First-principles data

1. AgPtSe$_{2}$ in I4$_{1}$/amd: r2SCAN+rVV10 volume 19.5 Å³ per atom
2. ScGeF$_{7}$ in Imma: r2SCAN+rVV10 energy of formation -3.35 eV per atom
3. ScGe (scandium monogermanide) in I4$_{1}$/amd, spin-unpolarized: r²SCAN volume 18.8 Å³ per atom
4. RuSi$_{2}$O$_{7}$ in P1: r2SCAN+rVV10 density 3.50 g/cm³, energy above competing phases 51 meV/atom, cohesive energy 5.79 eV/atom
5. Ba2BiGaO5 in Pbcm: r2SCAN+U volume 16.2 Å³ per atom
6. Zr$_{3}$O in P6$_{3}$/mcm: r²SCAN volume 18.3 Å³ per atom [lab value: Zr3O (R-3c): volume 17.83 Å³/atom (diffraction)]
7. Mn$_{3}$Pd in Pm$\bar{3}$n: r²SCAN volume 14.8 Å³ per atom
8. CuSi2 in P-3m1: r²SCAN energy of formation 0.16 eV per atom
9. Hf$_{2}$TaC$_{2}$N in P6$_{3}$/mmc: r²SCAN density 13.61 g/cm³, energy above competing phases -39 meV/atom, cohesive energy 8.10 eV/atom, states at Fermi level 0.01 per eV per atom
10. Sr$_{4}$ON$_{2}$ in Pnma: r²SCAN density 4.71 g/cm³, energy above competing phases 118 meV/atom, cohesive energy 4.02 eV/atom
11. Be$_{5}$B$_{12}$ in R3m: SCAN net moment 0.00 μB per atom
12. titania-OI in Pbca: r²SCAN density 4.61 g/cm³, energy above competing phases 56 meV/atom, cohesive energy 6.73 eV/atom [lab value: density 4.11 g/cm³ (brookite, typical value for natural mineral); TiO2 (phase not stated): cohesive energy 435 kcal/mol]